DFT results

MACE-MPA-0 (machine-learned potential) gives Cr7Ga (I4/mmm) a volume of 12.2 Å³ per atom.
PET-OMat-S (machine-learned potential) gives HfPd4Zn (F-43m) a volume of 16.7 Å³ per atom.
PET-OMat-S (machine-learned potential) predicts that Pb4ZnS2Se3 (R-3m) has a volume of 26.5 Å³ per atom.
rVV10 predicts that C18H12N4 (P-1) (-1.5% biaxial strain in the (001) plane) has a volume of 10.4 Å³ per atom. In the lab, unstrained C18H12N4 (P-1) shows a volume of 11.19 Å³/atom (295 K, diffraction).
HSEsol predicts that Hf2Se (P63/mmc) has a volume of 20.3 Å³ per atom.
PET-OMat-S+D3(BJ) (machine-learned potential) predicts that TeO2 (P42/mbc) has a volume of 16.1 Å³ per atom. As measured, TeO2 (P41212) has a volume of 14.66 Å³/atom (diffraction).
PBEsol gives MnAu5 (Pmmn) (-2.4% (100) biaxial strain) a volume of 16.5 Å³ per atom.
LDA predicts that Li5PO (P4/mmm) has a volume of 10.7 Å³ per atom.
PBEsol predicts that Hg3SnS4 (Pm-3m) has a volume of 21.0 Å³ per atom.
r2SCAN predicts that WCo2Ni (P4/mmm) has a volume of 11.4 Å³ per atom.
PBEsol gives Ti4WCu3 (P4/mmm) a volume of 14.5 Å³ per atom.
PBEsol predicts that Ca2P2O7 (C2/m) has a volume of 13.0 Å³ per atom. Measurements on Ca2P2O7 (P41) find a volume of 12.27 Å³/atom (diffraction).
PET-MAD-S 1.6+D3(BJ) (machine-learned potential) gives Ga3AlP2SbAs (P1) (at 2 gigapascals) a volume of 22.0 Å³ per atom.
MACE-MPA-0 (machine-learned potential) gives K2RuO2F4 (C2/m) a volume of 16.3 Å³ per atom.
PET-MAD-S 1.6 (machine-learned potential) predicts that PdCu4Mg3Zn (Fmm2) has a volume of 14.3 Å³ per atom.
rVV10 predicts that C14H12N2Se4 (P-1) has a volume of 11.1 Å³ per atom.
PBEsol gives Na4SrCSe (P-6m2) a volume of 24.3 Å³ per atom.
PBEsol gives ScCu5Au4 (C2/m) a volume of 14.6 Å³ per atom.
MACE-MPA-0 (machine-learned potential) predicts that Sn2Ge5Se7 (R-3m) (-3% biaxial strain in the (0001) plane) has a volume of 23.4 Å³ per atom.
r2SCAN predicts that In3GaTeS3 (Pm) (-0.5% (001) biaxial strain) has a volume of 25.9 Å³ per atom.
PET-OMat-S (machine-learned potential) gives Pb3SnSeTe2S (C2) a volume of 32.0 Å³ per atom.
PET-OMat-S (machine-learned potential) predicts that CaFeRhP2 (C2) has a volume of 15.3 Å³ per atom.
PBEsol predicts that Ba2AlNbO6 (Fm-3m) (-1% (111) biaxial strain) has a volume of 12.3 Å³ per atom.
PBEsol+D3(BJ) predicts that BaGe2 (P-3m1) has a volume of 26.1 Å³ per atom. Experiment gives BaGe2 (I41/amd) a volume of 27.93 Å³/atom (diffraction).